First-principles data

Compound; Symmetry; Case; Theory; Remark; Highest-frequency Γ mode without LO–TO splitting [cm^-1]; measured
ZrWTi2Si4; Pm, No. 6; -; PET-OMAD-S (machine-learned potential); without LO-TO splitting; 436; -
L10 VIr; P4/mmm; -; r2SCAN meta-GGA; without LO-TO splitting; 245; -
Cu2HgSiSe4; I-42m, No. 121; -; GGA-PBEsol; without LO-TO splitting; 399; -
Cr3N; P6322, No. 182; -; HSE12s; without LO-TO splitting; 649; -
NbPdGa; P-6m2, No. 187; -; HSE06 hybrid DFT; without LO-TO splitting; 244; -
MnSiO3; R-3; -0.8% biaxial strain in the (0001) plane; GGA-PBEsol; without LO-TO splitting; 769; -
ordered W0.75Mo0.25Te2; P-6m2, No. 187; -; rVV10; without LO-TO splitting; 272; -
HgPbF6; R-3, No. 148; -; PBEsol+D3; without LO-TO splitting; 492; -
HfNi4; I4/m, No. 87; on the lattice of TaNi4; r2SCAN meta-GGA; without LO-TO splitting; 272; -
KTlH2Br4; I422, No. 97; -; B3LYP; without LO-TO splitting; 739; -
6H-SiC; P63mc, No. 186; +1% biaxial strain in the (10-10) plane, other dimensions held; r2SCAN meta-GGA; without LO-TO splitting; 932; unstrained SiC (3-layer polytype, F-43m): highest zone-centre phonon = 795 cm⁻¹ (Raman)
beta-InSe; -; -0.5% uniaxial strain along [11-20]; rVV10; without LO-TO splitting; 212; unstrained InSe (P63/mmc): highest zone-centre phonon = 227 cm⁻¹ (micro-Raman at room temperature)
WAl3; Pm-3m, No. 221; -; HSE06 hybrid DFT; without LO-TO splitting; 353; -
Al2CS; I-42d, No. 122; -; PET-OMAD-S (machine-learned potential); without LO-TO splitting; 760; -
CdRhPdZn; F-43m; -; GGA-PBEsol; without LO-TO splitting; 205; -
Mg2LaTaO6; R-3, No. 148; -; r2SCAN meta-GGA; without LO-TO splitting; 775; -
BaSrBi10; C2/m; -; PET-OMat-S (machine-learned potential); "doubtful: it relaxed to a cell whose proportions differ from the given one's by over 8%; without LO-TO splitting"; 97; -
AgGaTe2; P3m1, No. 156; -; rVV10; without LO-TO splitting; 211; -
Ag4CuAu3Bi4; I-42m, No. 121; on the lattice of Ag4CuAu3Sb4; GGA-PBEsol; without LO-TO splitting; 163; -
Ti2Pt3Ga; P4/mmm; -; GGA-PBEsol; without LO-TO splitting; 248; -
VO2; Fm-3m, No. 225; -; r2SCAN meta-GGA; without LO-TO splitting; 576; VO2 (low-temperature phase, P21/c): highest zone-centre phonon = 710 cm⁻¹ (infrared-active, E perpendicular to a_m, infrared spectroscopy)
Nb2Pd; I4/mcm, No. 140; on the lattice of Nb2Ni; PET-OMat-S (machine-learned potential); without LO-TO splitting; 403; -
SrMn2As2; P-3m1, No. 164; on the lattice of SrMn2P2; r2SCAN meta-GGA; "doubtful: it relaxed to a cell whose proportions differ from the given one's by over 8%; without LO-TO splitting"; 231; -
AlAs; -; +3% shear strain between [001] and [110]; r2SCAN meta-GGA; without LO-TO splitting; 362; unstrained AlAs (zinc blende, F-43m): highest zone-centre phonon = 363 cm⁻¹ (Raman)